Simulation summary

Be9C3N2 (P2/m)
functional: r2SCAN meta-GGA
incompressibility: 206 GPa

Re10Zr3N20 (Pmma)
functional: r2SCAN meta-GGA
incompressibility: 235 GPa

Ga2Ni7O10 (Cm)
functional: r2SCAN+U
incompressibility: 200 GPa

Mo5Ti15N19 (P4/m)
functional: r2SCAN meta-GGA
incompressibility: 302 GPa

Mo2NbTaB4 (Pm)
functional: DFT (PBEsol)
incompressibility: 307 GPa

rutile VO2
functional: r2SCAN meta-GGA
incompressibility: 242 GPa
lab value: VO2 (monoclinic M1, P21/c): bulk modulus = 194 GPa (single crystal, 300 K, single-crystal XRD equation of state)

AlNi5Ge (P4/mmm)
functional: r2SCAN meta-GGA
incompressibility: 184 GPa

V2AlSr2O9 (P2_1/m)
functional: r2SCAN+U
incompressibility: 54 GPa

La2O (P4/mmm)
functional: r2SCAN+rVV10
incompressibility: 77 GPa

CuSb (P21/m)
functional: r2SCAN meta-GGA
incompressibility: 29 GPa

Pt6Ir2WNb3 (Pmm2)
functional: DFT (PBEsol)
incompressibility: 296 GPa

Ni7Yb3B2 (R-3m)
functional: r2SCAN meta-GGA
incompressibility: 134 GPa

ZnBe2Ba3Si3 (P-62m)
functional: r2SCAN meta-GGA
incompressibility: 50 GPa

SnTiO3 (P4_2/n)
functional: r2SCAN+U
incompressibility: 56 GPa
lab value: SnTiO3 (R-3): bulk modulus = 23 GPa (synchrotron powder diffraction in a diamond anvil cell to 19 GPa)

Cs2Ti6O6N3 (P21/c)
functional: r2SCAN meta-GGA
incompressibility: 129 GPa

FeBiBr4 (P4/nnc)
functional: r2SCAN meta-GGA
incompressibility: 7 GPa

Pd2Os2TiHf2 (I4/mmm)
functional: r2SCAN meta-GGA
incompressibility: 209 GPa

TaZr3N4 (Pm-3m)
functional: r2SCAN meta-GGA
incompressibility: 284 GPa

Al4Ga2O9 (P-3c1)
functional: r2SCAN meta-GGA
incompressibility: 249 GPa

AuHf2P3O12 (C2)
functional: r2SCAN meta-GGA
incompressibility: 112 GPa

Nb3HfSe2 (C2/m)
functional: r2SCAN+rVV10
incompressibility: 121 GPa

Ba4LiB3N6 (Im-3m)
functional: DFT (PBEsol)
incompressibility: 69 GPa

Bi2BaS4 (C2/c)
functional: r2SCAN meta-GGA
incompressibility: 12 GPa

Al4Mg19Ba6 (R3m)
functional: r2SCAN meta-GGA
incompressibility: 30 GPa